First-principles data

| compound | space group | system | theory | remark | result | experimental value |
|---|---|---|---|---|---|---|
| GeSiC$_2$ | #160 | +2.4% shear, axes [1$\bar{1}$00] and [0001] | PBEsol on HSE06 bands+SOC | doubtful | orientation-averaged electron mobility at 300 K 898.0 cm2/V·s; directionally averaged hole mobility at 300 K 330.4 cm2/V·s | - |
| TlLaNa$_2$I$_6$ | #146 | 3 GPa | HSE06 | - | calculated minimum direct band gap 3.756 eV | - |
| CdMgSe$_2$ | #115 | - | LDA | - | calculated electronic band gap 1.37 eV | - |
| NbLuGe$_4$ | #38 | - | PBEsol | doubtful: it relaxed to a cell whose proportions differ from the given one's by over 8% | mean atomic volume 17.6 Å³ per atom | - |
| CdZnAt$_4$ | #17 | +1.8% shear, axes [010] and [001] | HSE06 | - | calculated minimum direct band gap 2.667 eV; E$_{strain}$ 0.308 meV atom⁻¹; shear stress τ 0.120 GPa | - |
| CoFeCrSi | #216 | - | PBEsol+SOC | - | net spin moment 0.75 Bohr magnetons per atom | CoFeCrSi (alloy, Fm-3m): saturation moment per atom = 0.705 μB (saturation magnetization) |
| Nb$_2$MoSi$_2$ | #127 | - | PET-MAD-S 1.6 (machine-learned potential) | - | lowest zone-centre optic mode frequency (negative when imaginary) 120.4 cm^-1 | - |
| AuPd2In | P4/mmm | - | PET-OMAD-S (machine-learned potential) | - | K$_0$ 155 GPa | - |
| ZnHg$_3$Se$_4$ | #121 | - | HSE06 | - | effective mass of electrons 0.03 m_e | - |
| Mg$_4$KSb$_3$ | #166 | - | DD-RSH-CAM | - | calculated minimum direct band gap 1.407 eV | - |
| Rb$_4$SSe | #123 | - | PBEsol | doubtful | harmonic average of the effective mass of holes over crystal directions 2.590 m_e | - |
| MgTiN2 | Pmmn | - | RS-DDH | - | calculated electronic band gap 1.56 eV | - |
| Bi$_2$TiZr$_3$P$_2$ | #156 | - | LDA | - | formation energy -1.04 eV atom⁻¹ | - |
| Nb$_3$Ta$_2$ | #69 | - | rev-vdW-DF2 | - | mean atomic volume 18.0 Å³ per atom | - |
| SnSi$_5$C$_6$ | #156 | - | r2SCAN | - | effective mass of electrons 0.46 m_e | - |
| Cd$_2$HgSSe$_2$ | #156 | - | PET-MAD-S 1.6 (machine-learned potential) | - | C44 12.49 GPa; ν (Hill average) 0.373; v$_L$ (polycrystal) 3.389 km s⁻¹; isotropic aggregate V$_S$ 1.525 km s⁻¹; elastic-constant Debye temperature T$_D$ 168.8 K | - |
| CaMo2O5 | P21/m | +3% biaxial strain in the (100) plane | PET-MAD-S 1.6 (machine-learned potential) | - | lowest zone-centre optic mode frequency (negative when imaginary) 94.94 cm^-1 | - |
| ZrRu$_2$N | #65 | - | HSE06 | - | K$_0$ 244 GPa | - |
| Mg$_2$Cd$_2$STe$_3$ | #25 | - | PBEsol | - | lowest zone-centre optic mode frequency (negative when imaginary) 31.89 cm^-1 | - |
| PdPtSr$_2$ | #225 | - | PET-OMAD-S (machine-learned potential) | without LO-TO splitting | maximum zone-center phonon frequency (no LO-TO splitting) 139 cm^-1 | - |
| AuCoSr$_2$N | #123 | - | r2SCAN | - | near-Fermi-level density of states (DOS, window half-width ≈ 0.2 eV) 0.422 states/eV per atom | - |
| zinc-blende cadmium monosulfide | - | +0.75% axial strain in the [111] direction | PBEsol | - | E$_{strain}$ 0.291 meV atom⁻¹; uniaxial stress σ (positive in tension) 0.517 GPa | - |
| Ga$_3$Al$_3$Co$_2$Ti$_4$ | #139 | - | PBEsol | - | mean atomic volume 14.1 Å³ per atom | - |
| Cu2CdTiS2Se2 | Fmm2 | - | LDA | - | K$_0$ 88 GPa | - |